With Boltzmann equation in r2SCAN, we obtain for lithium metatitanate (No. 36) (temperature: 300) an orientationally averaged κ_lat at 300 K from r2SCAN of 12.1 W/m·K, a lowest directional κ_L at 300 K (r2SCAN, phonon BTE) of 9.84 W/m·K, a κ_L,max/κ_L,min at 300 K (r2SCAN, BTE) of 1.58, an average phonon linewidth-to-frequency ratio at 300 K from the Boltzmann transport equation with r2SCAN of 1.5 % and a fraction of the phonon thermal conductivity carried by interband tunneling at 300 K (r2SCAN BTE) of 3 %. Experiment gives Li2TiO3 (C2/c) a thermal conductivity of 3 W/(m K) (polycrystal, 300 K, laser flash diffusivity and heat capacity). With Boltzmann equation in r2SCAN, we obtain for Ra2LaTaO6 (C2/m) (temperature: 300) an orientationally averaged κ_lat at 300 K from r2SCAN of 1.13 W/m·K. With Boltzmann equation in r2SCAN, we obtain for BiPO4 (P3221) (temperature: 300) an orientationally averaged κ_lat at 300 K from r2SCAN of 1.48 W/m·K, a lowest directional κ_L at 300 K (r2SCAN, phonon BTE) of 1.13 W/m·K, a κ_L,max/κ_L,min at 300 K (r2SCAN, BTE) of 1.95, an average phonon linewidth-to-frequency ratio at 300 K from the Boltzmann transport equation with r2SCAN of 3.7 % and a fraction of the phonon thermal conductivity carried by interband tunneling at 300 K (r2SCAN BTE) of 21 %. With Boltzmann equation in r2SCAN, we obtain for rubidium strontium bismuth oxide (RbSrBiO3) (No. 173) (temperature: 300) an orientationally averaged κ_lat at 300 K from r2SCAN of 1.12 W/m·K. Calculations on lithium calcium chloride (LiCaCl3) (No. 12) (temperature: 300) with Boltzmann equation in r2SCAN yield an orientationally averaged κ_lat at 300 K from r2SCAN of 1.76 W/m·K. With Boltzmann equation in r2SCAN, we obtain for half-Heusler TiPtGe (temperature: 300) an orientationally averaged κ_lat at 300 K from r2SCAN of 27.1 W/m·K. With Boltzmann equation in r2SCAN, we obtain for ytterbium hafnium oxide (YbHfO3) (No. 62) (temperature: 300) an orientationally averaged κ_lat at 300 K from r2SCAN of 5.31 W/m·K, a lowest directional κ_L at 300 K (r2SCAN, phonon BTE) of 5.10 W/m·K, a κ_L,max/κ_L,min at 300 K (r2SCAN, BTE) of 1.10, a mean phonon Γ/ω (r2SCAN, 300 K) of 2.5 % and a fraction of the phonon thermal conductivity carried by interband tunneling at 300 K (r2SCAN BTE) of 7 %. With Boltzmann equation in r2SCAN, we obtain for CsB3O5 (P212121) (temperature: 300) an orientationally averaged κ_lat at 300 K from r2SCAN of 1.32 W/m·K, a lowest directional κ_L at 300 K (r2SCAN, phonon BTE) of 0.97 W/m·K, a κ_L,max/κ_L,min at 300 K (r2SCAN, BTE) of 1.85, an average phonon linewidth-to-frequency ratio at 300 K from the Boltzmann transport equation with r2SCAN of 4.0 % and a fraction of the phonon thermal conductivity carried by interband tunneling at 300 K (r2SCAN BTE) of 28 %. With Boltzmann equation in r2SCAN, we obtain for NaMgVO4 (Cmcm) (temperature: 300) an orientationally averaged κ_lat at 300 K from r2SCAN of 2.9 W/m·K, a lowest directional κ_L at 300 K (r2SCAN, phonon BTE) of 2.62 W/m·K, a κ_L,max/κ_L,min at 300 K (r2SCAN, BTE) of 1.26, an average phonon linewidth-to-frequency ratio at 300 K from the Boltzmann transport equation with r2SCAN of 5.0 % and a fraction of the phonon thermal conductivity carried by interband tunneling at 300 K (r2SCAN BTE) of 21 %. Calculations on BaY2O4 (Pnma) (temperature: 300) with Boltzmann equation in r2SCAN yield an orientationally averaged κ_lat at 300 K from r2SCAN of 5.3 W/m·K, a lowest directional κ_L at 300 K (r2SCAN, phonon BTE) of 3.11 W/m·K, a κ_L,max/κ_L,min at 300 K (r2SCAN, BTE) of 2.77, an average phonon linewidth-to-frequency ratio at 300 K from the Boltzmann transport equation with r2SCAN of 2.1 % and a fraction of the phonon thermal conductivity carried by interband tunneling at 300 K (r2SCAN BTE) of 7 %. As measured, it has a thermal conductivity of 3.9 W/(m K) (polycrystal, 88% dense, 298 K, laser flash with Neumann-Kopp heat capacity).